{"compound": "Y4AgGa", "space_group": "P4/mmm", "method": "r²SCAN", "resistivity at 300 K [μΩ cm]": 138.4}
{"compound": "Nb₃WS₈", "space_group": "R-3m", "method": "BEEF-vdW", "density of states within about 0.4 eV of the Fermi level [states/eV per atom]": 0.524, "shear modulus (Hill average) [GPa]": 18.00, "Young's modulus (Hill average) [GPa]": 44.95, "elastic constant C11 [GPa]": 135.1, "elastic constant C12 [GPa]": 23.58, "elastic constant C13 [GPa]": 4.23}
{"compound": "alpha-GeTe", "space_group": "R3m", "method": "GGA-PBEsol", "lowest optical phonon at the zone centre (negative if imaginary) [cm⁻¹]": 75.66, "mean lattice thermal conductivity at 300 K [W/(m K)]": 4.087, "lattice thermal conductivity across the c axis at 300 K [W/(m K)]": 4.386, "lattice thermal conductivity along the c axis at 300 K [W/(m K)]": 3.490, "mean lattice thermal conductivity at 300 K with a single isotope of each element [W/(m K)]": 4.180, "observed": "thermal conductivity 8 W/(m K) (rhombohedral, 300 K, total, p-type with high carrier concentration), thermal conductivity 5.9 W/(m K), thermal conductivity 1.75 W/(m K) (polycrystal, 295 K, less the electrons' part, laser flash)"}
{"compound": "Rh4Ni", "space_group": "Immm", "method": "mBEEF", "calculated band gap [eV]": 0.00}
{"compound": "VCu", "space_group": "Pmma", "method": "vdW-DF3-opt2", "density of states within about 0.2 eV of the Fermi level [states/eV per atom]": 0.765, "mean Fermi velocity [10⁵ m/s]": 3.495}
{"compound": "ordered Cs₀.₅Rb₁.₅Se", "space_group": "P-4m2", "method": "HSEsol", "remark": "without LO-TO splitting", "highest zone-center phonon [cm-1]": 110}
{"compound": "Ta₂Mo₅", "space_group": "I4/mmm", "method": "rev-vdW-DF2", "density of states within about 0.2 eV of the Fermi level [states/eV per atom]": 0.558}
{"compound": "MgSn4Se5", "space_group": "C2/m", "method": "SevenNet-l3i5 (machine-learned potential)", "volume [Å³/atom]": 26.7}
{"compound": "MgYAuGa", "space_group": "F-43m", "method": "HSE", "calculated band gap [eV]": 0.00}
{"compound": "Mg₂Cd₂Zn₂SeS₅", "space_group": "P1", "method": "r²SCAN", "mean electronic relative permittivity": 4.941, "long-wavelength refractive index (mean over directions)": 2.223}
{"compound": "BaBi₂O₄", "space_group": "Cmcm", "method": "GW (G₀W₀@r2SCAN)", "calculated smallest direct gap [eV]": 2.078}
{"compound": "ordered Hg₀.₂₅Cd₀.₇₅O", "space_group": "Pmmm", "method": "BEEF-vdW", "lowest optical phonon at the zone centre (negative if imaginary) [cm⁻¹]": 69.12}
{"compound": "1T-TiS₂", "system": "+2.4% shear, axes [1-100] and [11-20]", "method": "MS-PBEl", "remark": "doubtful: so small a gap may close between the k-points", "calculated band gap [eV]": 0.06, "observed": "unstrained TiS2 (P-3m1): band gap 0.2 eV (approximate, degenerate semiconductor)"}
{"compound": "AgCuAl₂Se₄", "space_group": "I-4", "method": "HSE", "density [g/cm³]": 4.815, "mean distance to the nearest neighbour [Å]": 2.439, "lattice constant a [Å]": 5.809, "lattice constant c [Å]": 11.06, "mean distance from the Ag site to its 4 nearest neighbours [Å]": 2.637}
{"compound": "ZnTiO₃", "space_group": "P-1", "system": "(001) plane strained biaxially by +2%", "method": "r²SCAN", "remark": "without LO-TO splitting", "highest zone-center phonon [cm-1]": 849}
{"compound": "scheelite-type AgIO₄", "method": "GGA-PBEsol", "volume [Å³/atom]": 13.5, "observed": "volume 14.51 Å³/atom (diffraction)"}
{"compound": "TiCu₂Ga", "space_group": "F-43m", "method": "HSE", "volume [Å³/atom]": 13.6}
{"compound": "BaHfSb₂", "space_group": "R-3m", "method": "PET-OMat-S (machine-learned potential)", "formation energy [eV/atom]": -0.70}
{"compound": "Zn₂SCl₂", "space_group": "P-3m1", "method": "HSE06+D3", "remark": "without LO-TO splitting", "highest zone-center phonon [cm-1]": 296}
{"compound": "Fe₂CoSi", "space_group": "C2/m", "method": "GGA-PBEsol", "remark": "doubtful: it relaxed to a cell whose proportions differ from the given one's by over 8%", "calculated band gap [eV]": 0.00}
{"compound": "HgCN2", "space_group": "R-3m", "method": "r²SCAN", "electron effective mass [m_e]": 0.48}
{"compound": "CdPt3O6", "space_group": "Cmmm", "method": "r²SCAN", "shear modulus (Hill average) [GPa]": 75.51, "Young's modulus (Hill average) [GPa]": 203.2, "Poisson's ratio (Hill average)": 0.346, "longitudinal speed of sound in a polycrystal [km/s]": 5.362, "transverse speed of sound in a polycrystal [km/s]": 2.604}
{"compound": "SnPtS2Se2", "space_group": "C2", "method": "HSE", "calculated band gap [eV]": 0.32}
{"compound": "Ni₃In", "space_group": "Pm-3m", "system": "uniaxial [001] strain of +1.2%", "method": "r²SCAN", "lowest optical phonon at the zone centre (negative if imaginary) [cm⁻¹]": 133.6}